Relaxed structures from a DFT study of HfS2 (P-3m1) with Ta on 2.08% of the Hf sites (3.1×10²⁰ cm⁻³); bulk layered crystal, periodic array of neutral dopants, at the undoped r2SCAN+rVV10 lattice

They can include metastable forms, forms that only their symmetry keeps from distorting, and reference structures, such as a clean host or a free molecule. Many lattices were held, and may come from another functional.

A doped cell (47 Hf, 96 S and 1 Ta atoms, net moment 0.8 μB), relaxed in r2SCAN+rVV10 on the undoped crystal's lattice:
144
Lattice="7.2609 12.5762 0 -7.2609 12.5762 0 0 0 17.6403" pbc="T T T"
Ta 0 0 0
Hf -1.81 3.137 -0.001
Hf 1.81 3.137 -0.001
Hf -3.63 6.288 0
Hf 3.63 6.288 0
Hf -5.451 9.439 0.001
Hf -1.818 9.437 -0.001
Hf 1.818 9.437 -0.001
Hf 5.451 9.439 0.001
Hf -3.645 12.576 0
Hf 0 12.576 0
Hf 3.645 12.576 0
Hf -1.818 15.715 0.001
Hf 1.818 15.715 0.001
Hf 0 18.869 0.005
S 0 2.03 1.429
S -1.811 5.229 1.431
S 1.811 5.229 1.431
S -3.636 8.394 1.431
S 0 8.382 1.427
S 3.636 8.394 1.431
S -1.828 11.532 1.431
S 1.828 11.532 1.431
S -5.504 11.561 1.43
S 5.504 11.561 1.43
S -3.644 14.665 1.434
S 0 14.669 1.435
S 3.644 14.665 1.434
S -1.817 17.816 1.433
S 1.817 17.816 1.433
S 0 20.977 1.438
S 0 4.189 4.444
S -1.816 7.336 4.445
S 1.816 7.336 4.445
S -3.633 10.482 4.444
S 0 10.482 4.444
S 3.633 10.482 4.444
S -5.447 13.622 4.447
S -1.816 13.624 4.446
S 1.816 13.624 4.446
S 5.447 13.622 4.447
S -3.63 16.766 4.447
S 0 16.767 4.449
S 3.63 16.766 4.447
S -1.814 19.913 4.449
S 1.814 19.913 4.449
S 0 23.058 4.447
Hf 0 0 5.883
Hf -1.815 3.143 5.88
Hf 1.815 3.143 5.88
Hf -3.631 6.287 5.879
Hf 0 6.287 5.876
Hf 3.631 6.287 5.879
Hf -5.446 9.434 5.88
Hf -1.815 9.434 5.876
Hf 1.815 9.434 5.876
Hf 5.446 9.434 5.88
Hf -3.63 12.577 5.88
Hf 0 12.577 5.878
Hf 3.63 12.577 5.88
Hf -1.815 15.718 5.881
Hf 1.815 15.718 5.881
Hf 0 18.863 5.881
S 0 2.096 7.314
S -1.814 5.239 7.31
S 1.814 5.239 7.31
S -3.629 8.385 7.31
S 0 8.384 7.308
S 3.629 8.385 7.31
S -5.445 11.53 7.314
S -1.815 11.528 7.312
S 1.815 11.528 7.312
S 5.445 11.53 7.314
S -3.631 14.672 7.314
S 0 14.671 7.314
S 3.631 14.672 7.314
S -1.816 17.815 7.313
S 1.816 17.815 7.313
S 0 20.961 7.312
S 0 4.192 10.328
S -1.816 7.338 10.327
S 1.816 7.338 10.327
S -3.631 10.481 10.327
S 0 10.481 10.326
S 3.631 10.481 10.327
S -5.445 13.623 10.326
S -1.815 13.624 10.329
S 1.815 13.624 10.329
S 5.445 13.623 10.326
S -3.629 16.768 10.33
S 0 16.768 10.333
S 3.629 16.768 10.33
S -1.814 19.913 10.33
S 1.814 19.913 10.33
S 0 23.056 10.327
Hf 0 0 11.758
Hf -1.815 3.142 11.76
Hf 1.815 3.142 11.76
Hf -3.63 6.289 11.762
Hf 0 6.289 11.759
Hf 3.63 6.289 11.762
Hf -5.446 9.433 11.761
Hf -1.815 9.434 11.76
Hf 1.815 9.434 11.76
Hf 5.446 9.433 11.761
Hf -3.63 12.576 11.76
Hf 0 12.575 11.762
Hf 3.63 12.576 11.76
Hf -1.815 15.719 11.764
Hf 1.815 15.719 11.764
Hf 0 18.865 11.765
S 0 2.094 13.193
S -1.814 5.239 13.192
S 1.814 5.239 13.192
S -3.63 8.386 13.193
S 0 8.386 13.192
S 3.63 8.386 13.193
S -5.447 11.53 13.194
S -1.816 11.529 13.195
S 1.816 11.529 13.195
S 5.447 11.53 13.194
S -3.633 14.67 13.196
S 0 14.67 13.197
S 3.633 14.67 13.196
S -1.816 17.816 13.195
S 1.816 17.816 13.195
S 0 20.964 13.196
S 0 4.175 16.203
S -1.817 7.336 16.208
S 1.817 7.336 16.208
S -3.644 10.488 16.206
S 0 10.484 16.205
S 3.644 10.488 16.206
S -5.504 13.591 16.21
S -1.828 13.621 16.209
S 1.828 13.621 16.209
S 5.504 13.591 16.21
S -3.636 16.759 16.209
S 0 16.771 16.214
S 3.636 16.759 16.209
S -1.811 19.923 16.209
S 1.811 19.923 16.209
S 0 23.122 16.212
Hf 0 6.283 17.635
